Simulation summary

DFT (PBEsol) predicts that Sr2SnTiO6 (I4/m, no. 87) (remark: doubtful) has a lattice constant c of 8.030 Å and a mean distance from the Sn site to its 6 nearest neighbours of 2.054 Å.
DFT (PBEsol) predicts that RbSbF6 (R-3, no. 148) (-2.4% (10-10) biaxial strain) has a lattice constant c of 7.554 Å, a density of 4.182 g/cm³, a mean distance to the nearest neighbour of 2.033 Å, a shortest distance from Sb to its first shell of neighbours of 1.907 Å, a longest distance from Sb to its first shell of neighbours of 1.909 Å and a strain normal to the (10-10) plane of 1.510 %. In the lab, unstrained RbSbF6 (R-3) shows c = 7.861 Å (single crystal, single-crystal X-ray diffraction).
DFT (PBEsol) predicts that Pb2ZrSnO6 (P4mm, no. 99) (-1.5% (100) biaxial strain) has a lattice constant c of 8.169 Å, a density of 8.663 g/cm³, a mean distance to the nearest neighbour of 2.130 Å, a shortest distance from Zr to its first shell of neighbours of 1.992 Å, a longest distance from Zr to its first shell of neighbours of 2.142 Å and a strain normal to the (100) plane of 1.049 %.
DFT (PBEsol) predicts that InGa4P3As2 (R3m, no. 160) (+2% (10-10) biaxial strain) has a lattice constant c of 49.67 Å, a density of 4.644 g/cm³, a mean distance to the nearest neighbour of 2.411 Å, a shortest distance from P to its first shell of neighbours of 2.375 Å, a longest distance from P to its first shell of neighbours of 2.507 Å and a strain normal to the (10-10) plane of -1.198 %.
DFT (PBE) gives MoP (P-6m2) (+3.6% uniaxial strain along [11-20]) a lattice constant c of 3.169 Å, a density of 7.124 g/cm³, a mean distance to the nearest neighbour of 2.457 Å, a shortest distance from P to its first shell of neighbours of 2.457 Å, a longest distance from P to its first shell of neighbours of 2.479 Å and a mean transverse strain of -0.878 %. In experiments on unstrained MoP (WC type, hexagonal, P-6m2), a = 3.23, c = 3.207 Å. In experiments on unstrained MoP (hexagonal, P-6m2), the density is 7.34 g/cm³ (298 K).
DFT (PBEsol) predicts that Ti2CrMoAl12 (P4/mmm) (+2.25% uniaxial strain along [100]) has a lattice constant c of 16.68 Å, a density of 3.887 g/cm³, a mean distance to the nearest neighbour of 2.696 Å, a shortest distance from Mo to its first shell of neighbours of 2.696 Å, a longest distance from Mo to its first shell of neighbours of 2.872 Å and a mean transverse strain of -0.622 %.
DFT (PBE) gives Ba2HfZrO6 (P4/mmm, no. 123) ([100] axis strained uniaxially by +1.5%) a lattice constant c of 4.207 Å, a density of 7.028 g/cm³, a mean distance to the nearest neighbour of 2.279 Å, a shortest distance from O to its first shell of neighbours of 2.103 Å, a longest distance from O to its first shell of neighbours of 2.132 Å and a mean transverse strain of -0.358 %.
DFT (PBEsol) predicts that W3Mo2N5 (P-6m2, no. 187) ([11-20] axis strained uniaxially by -0.8%) has a lattice constant c of 14.36 Å, a density of 13.52 g/cm³, a mean distance to the nearest neighbour of 2.161 Å, a shortest distance from N to its first shell of neighbours of 2.145 Å, a longest distance from N to its first shell of neighbours of 2.214 Å and a mean transverse strain of 0.189 %.